Simulation summary

At the PBEsol+U level, EuHCl (P4/nmm) (uniaxially strained by -0.5% along [110]) shows a largest local magnetic moment (spin contribution) of 6.774 Bohr magnetons.
According to PBEsol, IrMn7 (Fm-3m) (uniaxially strained by -1% along [001]) has a D(E) averaged from about 0.2 eV below to about 0.2 eV above EF of 1.512 states/eV per atom, a largest local magnetic moment (spin contribution) of 0.000 Bohr magnetons, a strain energy per atom of 0.927 meV atom⁻¹ and a uniaxial tensile stress (negative in compression) of -2.783 GPa.
According to HSE06, HfGeS4 (I41/a) has a calculated band gap Eg of 0.9 eV.
According to rev-vdW-DF2, ZrSe2 (R-3m) has a bulk elastic modulus of 31 GPa.
According to vdW-DF-cx, CsRb2PO4 (I-42m) has an atomic volume of 20 Å^3/atom.
At the PBEsol level, CrPd2Ag (P4/mmm) (at a pressure of 4 GPa) shows a cell parameter a of 3.946 Å, a c-axis length of 3.710 Å, a density ρ of 10.71 g/cm3, an average nearest-neighbor distance of 2.708 Å, a minimum first-shell distance around Pd of 2.708 Å and a maximum first-shell Pd–neighbour separation r_max of 2.790 Å.
At the rev-vdW-DF2 level, Sr3C (Cmme) (cell parameters taken from Ba3C) shows a D(E) averaged from about 0.2 eV below to about 0.2 eV above EF of 1.010 states/eV per atom.
At the HSE06+BSE level, C4Cl6 (C2/m) shows a binding energy E_bind of the lowest momentum-direct exciton of 2.725 eV, an E_opt (first bright exciton) of 4.038 eV and a n at 589 nm including e–h interaction of 1.704.
Measurements on CuZr2Sb3 (P-4m2) find a volume of 22.51 Å³/atom (diffraction). At the LDA level, CuZr2Sb3 (P-4m2) shows an atomic volume of 21 Å^3/atom.
According to r2SCAN, Ag6CdAl (P4/mmm) has an atomic volume of 17 Å^3/atom.
According to GW (G0W0 from HSE06), MgBeZn4S6 (Cm) (uniaxially strained by -1% along [100]) has a calculated Eg^dir of 4.489 eV.
According to PBEsol, Sr2UMgO6 (Fm-3m) has a mh* (harmonic average over directions) of 2.886 mₑ, a G_Hill of 58.51 GPa, a Young's modulus E in the Hill approximation of 151.0 GPa, an elastic constant C11 of 206.6 GPa and an elastic constant C12 of 76.92 GPa.
According to MACE-MPA-0 (machine-learned potential), Sr2In6Ge (P-3m1) has an elastic constant C44 of 10.20 GPa, a Poisson's ratio (Voigt–Reuss–Hill average) of 0.393, a polycrystalline P-wave velocity of 2.690 km/s, a polycrystalline transverse sound velocity of 1.129 km/s and an elastic Debye temperature θD of 124.4 K.
According to HSE06, ordered MnSi0.5Ge0.5 (P21) (+0.8% (001) biaxial strain) has a D(E) averaged from about 0.2 eV below to about 0.2 eV above EF of 0.303 states/eV per atom, a near-EF spin polarization of -15.94 % and a largest local magnetic moment (spin contribution) of 2.853 Bohr magnetons.
According to r2SCAN, PbMg4S3Se2 (I4mm) has a heat of formation of -1.3 eV atom⁻¹.
According to r2SCAN, MgHg6S7 (R3m) has an atomic volume of 26 Å^3/atom.
At the PET-OMat-S (machine-learned potential) level, In3BN4 (Imm2) shows a lowest optical phonon frequency at Γ (imaginary shown as negative) of -545.1 cm^-1.
At the rVV10 level, AlB5N4P2 (P-6m2) shows an average electron effective mass of 0.42 mₑ.
According to rMS-RPBEl, Ga2AlN2Sb (Imm2) (cell parameters taken from Ga2AlN2As) has a D(E) averaged from about 0.2 eV below to about 0.2 eV above EF of 0.224 states/eV per atom.
At the LDA level, Al3N2As (I-4m2) (-1.5% biaxial strain in the (001) plane) shows a D(E) averaged from about 0.2 eV below to about 0.2 eV above EF of 0.125 states/eV per atom.
According to PBEsol, Y2ScInSb4 (I-4m2) has a heat of formation of -0.7 eV atom⁻¹.
At the rVV10 level, Ta2Se5 (Pmmn) (-1% (001) biaxial strain) shows an atomic volume of 32 Å^3/atom.
At the optB88-vdW level, Mn (P63/mmc) shows a D(E) averaged from about 0.2 eV below to about 0.2 eV above EF of 1.346 states/eV per atom.
At the r2SCAN level, ordered Sr0.75Ca0.25Ag2 (C2) (at a pressure of 0.5 GPa) shows a cell parameter a of 8.944 Å, a b of 8.191 Å, a c-axis length of 8.964 Å, a density ρ of 6.535 g/cm3, an average nearest-neighbor distance of 2.936 Å and a minimum first-shell distance around Ag of 2.759 Å.